compound	space group	case	functional	remark	theoretical band-gap energy [eV]	lab value
cubic TiSiO4	F-43m	at a pressure of 4 GPa	WC	-	4.33	-
tetragonal SnCs2GeBr6	P4/m	-	DFT-PBE	-	0.27	SnCs2GeBr6 (alloy, Pm-3m): band gap 1.9 eV (diffuse reflectance)
tetragonal Mo2WNb2	I4/mmm	uniaxial strain ∥ [100]: -4.5%	revPBE	-	0.00	-
trigonal GeIn3SbSe7	P3m1	-	HSEsol	-	0.25	-
Mo4Cr2CN	P-3m1	on the lattice of Ti4Cr2CN	PW91	doubtful	0.00	-
orthorhombic Ni2CoRuSi8	Cmmm	+0.75% biaxial strain parallel to (001)	DFT-r2SCAN	-	0.00	-
alpha-Al2O3	R-3c	-	DFT-PBEsol	-	5.77	band gap 8.86 eV (sapphire, perpendicular orientation)
tetragonal Hf2SrCaO6	P4/mmm	-	HSE06@PBE	-	5.58	-
TlGa3AlAs5	R3m	-	DFT-HSE06	-	0.28	-
A-type Y2O3	-	-	DFT-HSE06	-	5.74	Y2O3 (Ia-3): band gap 5.6 eV (approximate)
MgSnCS	R3m	on the lattice of MgSnCSe	WC+SOC	-	0.00	-
cubic perovskite TiSrO3	-	-4.5% strain along the [111] axis, no transverse cell relaxation	GW (G₀W₀@PBE)	-	3.29	unstrained TiSrO3 (Pm-3m): band gap 3.2 eV (powder, photoelectrochemical photocurrent spectrum)
ScGaN2	C2	-	r2SCANh	-	2.64	-
monoclinic NbTaLa2O8	P2	uniaxial strain ∥ [001]: +0.5%	PBE0	-	5.83	-
Li2TaAsO6	R-3	on the lattice of Li2TaNbO6	DFT-PBEsol	-	2.20	-
orthorhombic Zn2CdMg2Te5	Imm2	+1.5% biaxial strain parallel to (010)	PBE0+D3(BJ)-ATM	-	2.77	-